orthorhombic Cu2GeSe3, +1% biaxial strain in the (001) plane by MS2 => density of states within about 0.2 eV of the Fermi level 0.140 states/eV per atom
Ag2ZnC4N4S4 (space group C2/c, #15) by DFT-PBEsol => lattice constant a 19.47 Å, lattice constant b 7.781 Å, lattice constant c 7.977 Å, density 2.833 g/cm³, mean distance to the nearest neighbour 1.527 Å, β of the conventional cell 95.11 °
HfTiO4 (space group Cm), -2% uniaxial strain along [010] by DFT-PBE => volume 13.5 Å³ per atom
Sn2GePb (space group Pmm2, #25) by PET-MAD-S 1.6 (machine-learned potential) => shear modulus (Hill average) 17.79 GPa, Young's modulus (Hill average) 46.71 GPa
LaSb2FeO6 (space group R3), at 7.5 GPa by DFT-PBEsol => volume 13.0 Å³ per atom
SbB3N4 (space group Pmm2, #25) by GFN1-xTB (tight binding) => volume 13.4 Å³ per atom
rock-salt NaF (space group Fm-3m), at 6 GPa by DFT (LDA) => computed smallest direct gap 6.902 eV; vs expt.: NaF (Fm-3m) at ambient pressure: band gap 11.5 eV (approximate value)
Pb2HfTiO6 (space group I4mm, #107) by DFT-r2SCAN (remark: doubtful) => electron effective mass 0.96 electron masses
Ni3Sn2Bi2 (space group C2/m, #12), +4.5% biaxial strain in the (001) plane by PET-OMAD-S (machine-learned potential) (remark: doubtful: the cell's symmetry or starting geometry may have kept it from a lower structure) => volume 19.8 Å³ per atom
Sr2ScNbO6 (space group C2/c, #15) by DFT-PBEsol => computed smallest direct gap 3.059 eV
TaWMoP3 (space group P3m1, #156) by PET-MAD-S 1.6 (machine-learned potential) => shear modulus (Hill average) 120.5 GPa, Young's modulus (Hill average) 301.9 GPa, elastic constant C11 313.0 GPa, elastic constant C12 106.5 GPa, elastic constant C13 150.7 GPa, elastic constant C33 420.2 GPa
RuSTe (space group Cm, #8), -1% biaxial strain in the (001) plane by DFT-PBEsol => density of states within about 0.2 eV of the Fermi level 0.601 states/eV per atom, energy relative to the unstrained cell 2.618 meV/atom, mean in-plane stress, positive in tension -2.054 GPa
HfNbO4 (space group P-4m2, #115), -1% uniaxial strain along [001] by DFT-PBEsol => mean transverse strain 0.124 %
LuNi2B2C (space group I4/mmm, #139), at 4 GPa by DFT-r2SCAN => density of states within about 0.2 eV of the Fermi level 0.465 states/eV per atom
BaSrRuTiO6 (space group F-43m, #216) by MACE-MPA-0 (machine-learned potential) => volume 12.9 Å³ per atom
HfRu2NiSi4 (space group Pm, #6) by DFT-r2SCAN => shortest distance from Ru to its first shell of neighbours 2.437 Å, longest distance from Ru to its first shell of neighbours 3.074 Å
CsGeI2Br (space group Pmmm, #47), -2% uniaxial strain along [100] by DFT-PBE => hole mass (harmonic mean over directions) 0.352 m_e, energy relative to the unstrained cell 1.362 meV/atom, uniaxial stress, positive in tension -0.515 GPa
PbPtS4 (space group P-3m1, #164) by LDA+SOC => density of states within about 0.2 eV of the Fermi level 0.212 states/eV per atom
InAlN2 (space group Pmc2_1, #26) by PET-MAD-S 1.6 (machine-learned potential) => volume 12.7 Å³ per atom
chalcopyrite MgSiP2, -1.5% biaxial strain in the (001) plane by PBE+D3 => electron effective mass 0.34 electron masses
ZrIr3B2 (space group P6/mmm, #191) by SevenNet-l3i5 (machine-learned potential) => shear modulus (Hill average) 76.92 GPa, Young's modulus (Hill average) 211.1 GPa, elastic constant C11 377.5 GPa, elastic constant C12 202.2 GPa, elastic constant C13 252.6 GPa, elastic constant C33 311.7 GPa
SnSF2 (space group P4/mmm, #123) by DFT-r2SCAN => bulk modulus 69 GPa
HfZrO4 (space group P-4m2, #115), +2% uniaxial strain along [100] by DFT-PBE => lattice constant c 5.242 Å, density 8.057 g/cm³, mean distance to the nearest neighbour 2.075 Å, shortest distance from Zr to its first shell of neighbours 2.063 Å, longest distance from Zr to its first shell of neighbours 2.099 Å, mean transverse strain -0.654 %
AlGa3P4 (space group P-43m, #215), +1.2% biaxial strain in the (001) plane by DFT-PBE => hole mass (harmonic mean over directions) 0.227 m_e, energy relative to the unstrained cell 2.405 meV/atom, mean in-plane stress, positive in tension 1.519 GPa
CsCl-type CaHg by DFT-r2SCAN => bulk modulus 42 GPa
In3Ga2AlP6 (space group P3m1, #156) by HSE06@PBE => computed band gap 1.42 eV
NbMoN2 (space group P-3m1, #164), -3% uniaxial strain along [0001] by DFT (LDA) => volume 9.9 Å³ per atom
CsAg2Cl3 (space group Cmcm) by PET-MAD-S 1.6 (machine-learned potential) (remark: without LO-TO splitting) => highest zone-center phonon 237 cm⁻¹
HfWS2Se2, freestanding sheet by DFT-PBEsol => mean distance to the nearest neighbour 2.478 Å, height between the outermost atoms 3.306 Å, lattice constant a 3.344 Å, lattice constant b 5.901 Å, mean distance from the Hf site to its 6 nearest neighbours 2.580 Å
monoclinic ZrO2 (space group P2_1/c, #14), at 4 GPa by rigid-ion Morse (force field) => volume 11.5 Å³ per atom; vs expt.: ZrO2 (P21/c) at ambient pressure: volume 11.74 Å³/atom (diffraction)
EuSrSe2 (space group P4/mmm, #123) by PBE+U => largest spin moment on one atom 6.740 μB
NaMnBi (space group P4/nmm, #129), -1.5% biaxial strain in the (110) plane by DFT (LDA) => computed smallest direct gap 0.481 eV